Simulation summary

| Crystal | Symmetry | System | Method | Remark | Result | expt. |
|---|---|---|---|---|---|---|
| Ag6MgLi3 | #11 | - | r2SCAN | - | B_0 60 GPa | - |
| Sr3Al3N5 | P-1 | - | an estimate of Ce³⁺'s light (PBEsol ΔSCF and a learned potential's force constants) | - | estimated Ce³⁺ Stokes shift 0.29 eV; estimated PL linewidth of each Ce(III) doublet component at T = 300 K 221 meV | - |
| SbO5P | #15 | - | HSE06 | - | net spin moment 0.00 μB/atom | - |
| defect chalcopyrite ZnGa2Te4 | I-4 | neutral Zn vacancy | r2SCAN | - | M_tot(with vacancy) − M_tot(pristine) 0.00 Bohr magnetons | - |
| L21 GaMnIr2 | - | V_Mn[0] | r2SCAN | - | M_tot(with vacancy) − M_tot(pristine) 4.28 Bohr magnetons | - |
| CsCl-type ZnZr | - | - | RPBE | −1.88 eV on another face | adsorption energy of atomic nitrogen at the GGA-RPBE level -3.27 eV | - |
| RhMoTi3 | #63 | - | r2SCAN | the magnetic order is undecided | largest local moment 0.36 Bohr magnetons; magnetic polarization J 0.00 T; unsigned degree of spin polarisation at E_F 0.00 %; magnetic energy difference ΔE = E_other − E_FM (lowest-energy other order) -4 meV per magnetic atom | - |
| Ga16Bi8TeS31 | #1 | - | an optimally tuned hybrid (PBE-based) | - | tuned SR EXX fraction 24.6 %; ⟨r²⟩ − ⟨r⟩² of the Wannier function used for tuning 3.16 Å² | - |
| ZrHf2Si2(111) slab | #127 | - | r2SCAN | - | E_surf 2.14 J/m^2 | - |
| LiCu3Ru2O6 | C2/m | (100) surface | r2SCAN | - | E_surf 1.07 J/m^2 | - |
| Pd6Sr2Ge(100) slab | #12 | - | r2SCAN | - | work function Φ 3.44 eV | - |
| CaSr2O3 | #164 | non-spin-polarized | r2SCAN | - | E_form -3.03 eV/atom | - |
| CaLaFeMoO6 | Pc | - | r2SCAN+U | - | theoretical direct gap E_g^dir 1.06 eV | - |
| PdCa16Si7O32 | #8 | - | r2SCAN | - | shear modulus 49 GPa; modulus of elasticity 125 GPa | - |
| Sc2Y2O | #123 | - | r2SCAN+rVV10 | - | elongation of the equilibrium morphology 1.05; ECS flatness 1; percentage area of the main crystallographic form in the equilibrium habit 29 %; area-averaged γ of the equilibrium crystal shape (ECS) 1.34 J/m^2; energy of formation for a particle 5 nanometres in size -1.013 eV/atom; sphericity Ψ of the equilibrium particle shape 0.96 | - |
| Cu3Au-type AuAg3(111) slab | - | - | r2SCAN | - | work function Φ 4.53 eV | - |
| Ir3Ru4 | #166 | - | r2SCAN | - | E_form -0.01 eV/atom | - |
| β-TiBa2O4 | - | F_i | the study of a defect (r2SCAN, against HSE06's band edges) | - | defect formation energy at mid-gap under the most favorable growth conditions 0.83 eV; E_f(F_i) at E_F = E_VBM + E_g/2 with μ_F at its elemental value -3.02 eV | - |
| Zn2HgMgS4 | #121 | Al_i | a hydrogen-like model (on r2SCAN's band mass) | a hydrogen-like estimate | depth of the donor charge transition level from the CBM 0.03 eV | - |
| TaGaO3 | #12 | - | HSEsol | - | cell volume per atom 16.7 Å³/atom | - |
| Cu2BeSiTe4 | I-42m | no spin | r2SCAN | - | density 5.57 g/cm3; cohesive energy 3.35 eV/atom | - |
| Pd3Ca2Li | #166 | - | r2SCAN | - | shear modulus 28 GPa; modulus of elasticity 74 GPa | - |
| orthorhombic PdSe2 | - | - | r2SCAN+rVV10 | - | shear modulus 22 GPa; modulus of elasticity 57 GPa | - |
| ZnRuNb6(110) slab | #200 | - | r2SCAN | - | E_surf 2.68 J/m^2 | - |
| 2H-CuGaO2 | P63/mmc | - | HSE06 | - | theoretical direct gap E_g^dir 3.83 eV | CuGaO2 (Pna21): band gap 1.47 eV (powder, diffuse reflectance absorption edge) |
| Hf3Sr2O8 | #12 | V_Hf[0] | r2SCAN | - | M_tot(with vacancy) − M_tot(pristine) 2 Bohr magnetons | - |
| columbite TiO2(111) slab | - | - | r2SCAN | - | ionization potential 7.54 eV | TiO2 (anatase, I41/amd): ionisation energy 7.3 eV (valence band maximum relative to vacuum) |
| Y2AuGa3 | P3m1 | - | r2SCAN | - | elongation of the equilibrium morphology 1; ECS flatness 1.196; percentage area of the main crystallographic form in the equilibrium habit 32 %; area-averaged γ of the equilibrium crystal shape (ECS) 1.26 J/m^2; energy of formation for a particle 5 nanometres in size -0.612 eV/atom; sphericity Ψ of the equilibrium particle shape 0.95 | - |
| NbGdNaKO5(101) slab | #129 | - | r2SCAN | - | E_surf 0.62 J/m^2 | - |
| SnTi4Zr12Ba15O48 | #160 | - | r2SCANh | - | E_form -3.50 eV/atom | - |
| MoO2Br2 | #9 | - | r2SCAN+D4 | - | E_form -1.43 eV/atom | MoO2Br2 (phase not stated): formation enthalpy -150.4 kcal/mol (298 K) |
| Li2KBO3 | #62 | - | r2SCAN | may include the filling of a band | potential vs. Li metal for removing the least tightly bound Li atom 4.34 V; lithium binding energy (weakest-bound atom) 4.34 eV | - |